How well do first-principles methods describe LaScSi (I4/mmm)?

### Lattice constant c
| source | value | notes |
|---|---|---|
| lab | 16.051 Å | 300 K, neutron powder diffraction |
| PBEsol | 15.93 Å | calculated |
| r2SCAN | 16.14 Å | calculated |
| PBE | 16.11 Å | calculated |